HSE06 hybrid DFT predicts that AlIn₃P₄ (No. 215) has a calculated electronic band gap of 2.08 eV. In experiments on AlIn3P4 (alloy, P63mc), the band gap is 2.05 eV (nanostructure, 300 K, cathodoluminescence). HSE06 hybrid DFT gives W₂ZrO₈ (No. 15) a calculated electronic band gap of 5.09 eV. Experimentally, W2ZrO8 (P213) has an optical gap of 4.0 eV (at an unstated temperature). HSE06 hybrid DFT predicts that AlThSbO6 (P312) has a calculated electronic band gap of 5.75 eV. HSE06 hybrid DFT gives Zn4TeSe3 (I-42m) a calculated electronic band gap of 2.29 eV. HSE06 hybrid DFT predicts that Ga₂TeSe (No. 187) has a calculated electronic band gap of 0.98 eV. In experiments on GaTe0.5Se0.5 (alloy, monoclinic, C2/m), the band gap is 1.8 eV (nanostructure, photoluminescence). HSE06 hybrid DFT predicts that Zn₄Cu₂Sr₉O₁₄ (No. 12) has a calculated electronic band gap of 3.63 eV. r2SCAN meta-GGA predicts that Dy4NiRh3 (Pmmm) (remark: 4f levels left out) has a calculated electronic band gap of 0.00 eV. G0W0 with spin-orbit coupling predicts that Hf₄PbSr₂₃O₃₂ (No. 65) has a calculated electronic band gap of 4.64 eV. HSE06 hybrid DFT gives Ag2InGaS4 (I-4) a calculated electronic band gap of 1.86 eV. r2SCAN+rVV10 gives Ti6N5 (C2/m) a calculated electronic band gap of 0.00 eV. G0W0 with spin-orbit coupling gives In₅Bi₃O₁₂ (No. 230) a calculated electronic band gap of 3.52 eV. r2SCAN meta-GGA predicts that CuTiO3 (P21/c) has a calculated electronic band gap of 0.89 eV.